Calculations on TaIr3Al2 (P4/mmm, no. 123) with PET-OMAD-S (machine-learned potential) yield a formation energy of -0.84 eV/atom.
With LDA, we obtain for YCu2Sn2 (P4/nmm) (+1% biaxial strain in the (001) plane) (remark: doubtful) a density of states within about 0.2 eV of the Fermi level of 0.320 states/eV per atom.
With HSE06+BSE, we obtain for andalusite (Al2SiO5) ([100]–[001] shear strain: +5.4%) a refractive index at 589 nm with excitons of 1.680. In the lab, unstrained Al2SiO5 (andalusite, Pnnm) shows a refractive index of 1.639 (at 589 nm, mean over directions).
With SevenNet-l3i5 (machine-learned potential), we obtain for Y8Pd (P-62m, no. 189) a volume of 30.5 Å³/atom.
Calculations on Cd3Mg3S2Se4 (P3m1) with SevenNet-0 (machine-learned potential) yield a lowest optical phonon at the zone centre (negative if imaginary) of 24.55 cm⁻¹.
Calculations on C7F5N (Pc, no. 7) with HSE06+D3 yield a volume of 13.3 Å³/atom. In experiments on C7F5N (Cmce), the volume is 12.91 Å³/atom (180 K, diffraction).
Calculations on Co4Rh (I4/m, no. 87) (P = 4 GPa) with PBEsol+SOC yield a net magnetic moment of 1.46 μB/atom.
With PET-OMat-S (machine-learned potential), we obtain for MoCrIr6 (P4/mmm, no. 123) (-1.5% [100] uniaxial strain) a volume of 14.2 Å³/atom.
Calculations on vacancy-ordered double perovskite Cs2PtCl6 (Fm-3m) with WC yield a hole mass (harmonic mean over directions) of 3.266 m_e.
With GGA-PBEsol, we obtain for Mn4AgC2As (P-6m2, no. 187) a net magnetic moment of 1.00 μB/atom.
Calculations on CaNS3 (R-3, no. 148) with rev-vdW-DF2 yield a volume of 19.3 Å³/atom.
Calculations on α-AgGaO2 with DD-r2SCANH yield a calculated band gap of 2.33 eV. When it is measured, the band gap is 2.38 eV (α, delafossite).